Computed values

Q: What does r²SCAN+rVV10 give for Ag$_{2}$Se [P2$_{1}$/c]?
A: The energy of formation is -0.11 eV/atom.
Experiment gives Ag2Se (P212121) a formation enthalpy of -42.72 kJ/mol (powder, 298.15 K, EMF of solid-state galvanic cells).